Calculated properties

| Compound | Symmetry | System | Method | Remark | Result | measured |
|---|---|---|---|---|---|---|
| MnSnN2 | C2/m | +0.8% biaxial strain in the (010) plane | MACE-MPA-0 (machine-learned potential) | - | cell volume per atom 12.1 A^3/atom | - |
| trigonal InGaPAs | #156 | -2.4% (0001) biaxial strain | PET-OMAD-S (machine-learned potential) | - | cell volume per atom 23.2 A^3/atom | - |
| Na6CdBr8 | Fm-3m | - | DFT-LDA | - | CBM effective mass 0.36 mₑ | - |
| Na2LiCo3O6 | C2/m | +3% biaxial strain in the (001) plane | GGA-PBE | - | strain energy 11.59 meV atom⁻¹; mean in-plane stress σ∥ (positive = tensile) 6.606 GPa | - |
| tetragonal LuNbO4 (lutetium niobate) | #141 | - | MACE-MPA-0 (machine-learned potential) | - | cell volume per atom 14.4 A^3/atom | - |
| cubic trivanadium silicide | - | - | SevenNet-l3i5 (machine-learned potential) | - | Hill-averaged shear modulus GH 53.40 GPa; Young's modulus (Voigt–Reuss–Hill average) 145.7 GPa; elastic stiffness c11 249.0 GPa; elastic stiffness c12 143.2 GPa; elastic stiffness c44 53.72 GPa; Hill-averaged Poisson ratio 0.364 | Young's modulus 213 GPa (ultrasonic), C11 233.6 GPa (single crystal, 77 K, ultrasonic), C12 120.9 GPa (A15, single crystal, 298 K), C44 76.6 GPa (4.2 K), Poisson's ratio 0.298 |
| tetragonal zirconia | - | - | GGA-PBE | - | cell volume per atom 11.5 A^3/atom | volume 11.13 Å³/atom (diffraction) |
| monoclinic TiWO5 | #5 | keeping the HfWO5 lattice | GGA-PBEsol | - | CBM effective mass 1.50 mₑ | - |
| orthorhombic RbHgSe | #63 | - | WC | - | cell volume per atom 30.3 A^3/atom | - |
| rhombohedral In4PAsSb2 | #160 | -1% (0001) biaxial strain | GGA-PBEsol | - | cell volume per atom 30.2 A^3/atom | - |
| hexagonal HfNbN2 | #187 | - | r²SCAN+rVV10 | doubtful: it includes the strain energy of another functional's geometry | E_form -1.70 eV/atom | - |
| orthorhombic Mn2Co2PdNi3 | #25 | - | GGA-PBEsol | - | electronic DOS in a window of about ±0.2 eV centered on the Fermi energy 1.261 states/eV per atom; spin polarization near the Fermi level 17.30 %; maximum atom-resolved spin moment 3.245 μB | - |
| orthorhombic TiSe2 (titanium diselenide) | #29 | at 2 gigapascals | DFT-LDA | doubtful: it includes the strain energy of another functional's geometry | ΔH relative to P42/nmc -186.3 meV atom⁻¹ | - |
| beta-tin nitride | #176 | - | PBE+D3(BJ) | without LO-TO splitting | highest phonon wavenumber at q = 0 (without LO–TO splitting) 750 cm^-1 | - |
| hexagonal Al2SeS | #187 | - | PBE+D3 | - | CBM effective mass 0.71 mₑ | - |
| In8PAs7 | I-42m | - | MACE-MPA-0+D3(BJ) (machine-learned potential) | - | elastic stiffness c44 32.69 GPa | - |